DFT results

- Sn₂BiScBa₂O₉ (space group Cmmm): PBEsol volume 13.7 Å³/atom
- Al₈N₂P₄SbAs (space group Fmm2), uniaxial [001] strain of +4.5%: PET-OMat-S (machine-learned potential) volume 19.1 Å³/atom
- Bi₂In (space group P6/mmm), uniaxial [11̄00] strain of +0.8%: PET-OMAD-S (machine-learned potential) volume 29.9 Å³/atom
- Al₂Sc₃N₅ (space group I4̄m2): HSE06 volume 12.7 Å³/atom
- IrPd₂CoGe₈ (space group C2), at 6 GPa: PBEsol volume 15.4 Å³/atom
- Ca₂CdPBi (space group Cmc2₁), uniaxial [100] strain of -0.75%: GAM volume 28.6 Å³/atom
- La3RuSn (space group Pm-3m): PET-OMAD-S (machine-learned potential) volume 31.4 Å³/atom
- thiourea (CH4N2S) phase VI (space group Pnma), at 6 GPa: r2SCAN+D3(BJ) volume 8.3 Å³/atom
- InSb₄S₇ (space group P3̄m1): r2SCAN+rVV10 volume 23.9 Å³/atom
- In₆Mg₂SrBa (space group C222): r²SCAN volume 28.7 Å³/atom
- Co₃Ru₂Si₁₀ (space group R3̄m), at 7.5 GPa: MACE-MPA-0 (machine-learned potential) volume 13.3 Å³/atom
- Cr₃V₃Ge₂ (space group R32), biaxially strained by +0.8% in the (0001) plane: r²SCAN volume 12.5 Å³/atom
- Ti₂ZrBa₃O₉ (space group Cmmm), at 6 GPa: WC volume 12.9 Å³/atom
- zinc ferrite (ZnFe₂O₄) (space group Imma): HSE06 volume 10.6 Å³/atom [expt.: ZnFe2O4 (Fd-3m): volume = 10.74 Å³/atom (diffraction)]
- C₈H₃₂B₆CrO₂ (space group P2₁/c), at 4.5 GPa: r2SCAN+rVV10 (remark: not the ground state; doubtful: the run may have ended in a false, metastable or unconverged electronic or spin state) volume 6.6 Å³/atom [expt.: C8H32B6CrO2 (P21/c) at ambient pressure: volume = 8.84 Å³/atom (193 K, diffraction)]
- IrMnSrAs₂ (space group F222), uniaxial [001] strain of +1.6%: SevenNet-l3i5 (machine-learned potential) volume 20.3 Å³/atom
- Hg₄Mg₃STe₆ (space group R3m): r²SCAN volume 33.1 Å³/atom
- C₅BCl₂MnO₅ (space group Fdd2), at 2 GPa: r2SCAN+rVV10 volume 14.5 Å³/atom [expt.: C5BCl2MnO5 (Fdd2) at ambient pressure: volume = 17.30 Å³/atom (173 K, diffraction)]
- Al₂PtCo (space group P2₁), uniaxial [100] strain of -0.75%: PET-OMat-S (machine-learned potential) volume 13.5 Å³/atom
- InAlPAs (space group P3m1): HSE06 volume 24.2 Å³/atom
- Nb5Mn4Cu (space group P4/mmm): PBEsol volume 14.0 Å³/atom
- CuNiCl₆ (space group R3̄): optB88-vdW volume 19.8 Å³/atom
- Al₄CuCo₃ (space group P4/mmm), uniaxial [100] strain of +2.4%: PBEsol volume 11.7 Å³/atom
- TiRuBi₂O₆ (space group R3̄m): PBEsol volume 12.4 Å³/atom
- Sc₄Sb₂AsP (space group P3̄m1): HISS volume 22.4 Å³/atom
- NbGaBa₂O₆ (space group P4/mmm), uniaxial [100] strain of -2.4%: LDA volume 12.7 Å³/atom
- Bi₂FeTa₆ (space group P6̄2m): HSE06 volume 18.5 Å³/atom
- GaYN₂ (space group P3̄m1): r²SCAN volume 12.0 Å³/atom
- Ni₅Co₃Ge₄ (space group P3m1): PBEsol volume 11.3 Å³/atom
- In₃Fe₂ (space group P3̄m1), biaxially strained by +2% in the (0001) plane: HSE06 volume 20.4 Å³/atom
- Sn₅Zn₂Hf₄ (space group P2/m): SevenNet-l3i5 (machine-learned potential) volume 21.7 Å³/atom
- purple gold (AuAl₂): AM05 volume 18.0 Å³/atom [expt.: volume = 18.00 Å³/atom (diffraction)]